formula & space group & system & experiment & functional & result \\
\hline
HgCd$_{2}$SeTe$_{2}$ & I-4m2 & - & - & GGA-PBE & lattice parameter a 4.606 Å; c lattice constant 19.42 Å; density 6.122 g/cm^3; mean nearest-neighbour distance 2.793 Å; closest atom–atom distance 2.727 Å \\
GdCo$_{3}$B$_{2}$ & P6/mmm & - & a = 5.058, c = 3.02 Å (X-ray diffraction) & LDA & lattice parameter a 4.934 Å; c lattice constant 2.930 Å \\
In$_{2}$Al$_{3}$As$_{5}$ & Cm & Sn substituting for As (site 2 of 3), 1/15 substitution & - & GGA-PBEsol & lattice parameter a 7.195 Å; lattice parameter b 20.77 Å; c lattice constant 4.146 Å; average distance from the dopant site to its 4 nearest neighbors 2.679 Å; atomic volume change ΔΩ/Ω$_{0}$ 1.617 % \\
GaP & R3m & under +1.6% of biaxial strain in the (111) plane & - & GGA-PBE & lattice parameter a 3.954 Å; c lattice constant 9.472 Å \\
La4Se3O4 & Amm2 & - & a = 8.579, b = 4.094, c = 13.165 Å (298 K, diffraction, on the paper's own axes) & GGA-PBEsol & lattice parameter a 8.409 Å; lattice parameter b 4.074 Å; c lattice constant 13.10 Å \\
GaAlO$_{3}$ & R3c & Hg substituting for Ga, 1/8 substitution & - & GGA-PBE & lattice parameter a 4.987 Å; c lattice constant 13.42 Å; average distance from the dopant site to its 6 nearest neighbors 2.269 Å; atomic volume change ΔΩ/Ω$_{0}$ 2.624 % \\
Sn$_{2}$SiGe$_{3}$ & P3m1 & - & - & GGA-PBEsol & lattice parameter a 4.197 Å; c lattice constant 10.27 Å; density 5.123 g/cm^3; mean nearest-neighbour distance 2.487 Å; minimum interatomic distance excluding H atoms 2.410 Å \\
BAs & - & O substituting for As in a sheet, 1/16 substitution & - & GGA-PBEsol & lattice parameter a 3.309 Å; separation of the outermost nuclei along the surface normal 0.000 Å; average distance from the dopant site to its 3 nearest neighbors 1.569 Å; ΔA$_{atom}$/A$_{atom}$ -3.149 % \\
Ru$_{4}$GeSi$_{3}$ & R3 & Co substituting for Ru (next to 1 Ge, 6 Ru and 6 Si), 1/16 substitution & - & GGA-PBEsol & lattice parameter a 6.634 Å; c lattice constant 8.230 Å; average distance from the dopant site to its 13 nearest neighbors 2.662 Å; atomic volume change ΔΩ/Ω$_{0}$ -0.839 % \\
SnO & Pmn21 & - & SnO (cubic or tetragonal): density 6.446 g/cm³ & PBE+D3(BJ) & lattice parameter a 3.351 Å; lattice parameter b 5.723 Å; density 6.033 g/cm^3; mean nearest-neighbour distance 2.153 Å; average layer spacing d$_{avg}$ 5.723 Å \\
IrPtGeSi & Pmn2$_{1}$ & - & - & r²SCAN & lattice parameter a 3.608 Å; lattice parameter b 5.512 Å; c lattice constant 6.137 Å; density 13.28 g/cm^3; mean nearest-neighbour distance 2.436 Å; closest atom–atom distance 2.403 Å \\
InGaSeTe & P-6m2 & - & - & PBE+D3(BJ) & lattice parameter a 4.051 Å; c lattice constant 16.68 Å \\